DFT results

1. SnReS2Se2, sheet: PBE density of states N(E) averaged over approximately E_F ± 0.2 eV 0.229 states/eV per atom
2. SnSi7 in #11: LDA length of lattice vector a 6.822 Å, lattice parameter b 3.861 Å, c-axis length 13.07 Å, ρ_calc 3.089 g/cm^3, mean nearest-neighbour (NN) spacing 2.368 Å, β (conventional cell) 100.0 °
3. SnSiO4 in #65: PBEsol (remark: without LO-TO splitting) highest optical phonon frequency at Γ 826 cm⁻¹
4. CrAl3O6 in #146: HSE06 largest single-site spin moment (m_max) 2.873 μ_B
5. CoPt2NiSi4 in Pm, at 1.5 GPa: PBEsol density of states N(E) averaged over approximately E_F ± 0.2 eV 0.284 states/eV per atom
6. GeO2 in #225: MACE-MPA-0 (machine-learned potential) energy relative to the Pccn phase 518.8 meV atom⁻¹
7. manganite (HMnO2), 8 GPa: PBE+U magnetic moment 0.00 Bohr magnetons per atom
8. Sn4PbGe3 in P3m1: SevenNet-l3i5 (machine-learned potential) (remark: without LO-TO splitting) highest optical phonon frequency at Γ 205 cm⁻¹
9. LiCo2P2O8 in #5: r2SCAN magnetic moment 0.00 Bohr magnetons per atom
10. Mn2CoAgSb2 in R3m: vdW-DF-C09 magnetic moment 1.34 Bohr magnetons per atom
11. orthorhombic Ba2In2O5, +0.5% strain applied along the [001] axis: PBE length of lattice vector a 16.81 Å, lattice parameter b 6.217 Å, c-axis length 6.075 Å, ρ_calc 6.114 g/cm^3, mean nearest-neighbour (NN) spacing 2.239 Å, minimum distance from Ba to its nearest neighbors 2.668 Å; vs experiment: Ba2In2O5 (Ima2): a = 16.754, b = 6.105, c = 5.973 Å (diffraction, on the paper's own axes)
12. rocksalt KCl: LDA static dielectric constant ε_0 4.7; vs experiment: static permittivity 4.68 (temperature doubtful, printed as about 20 K)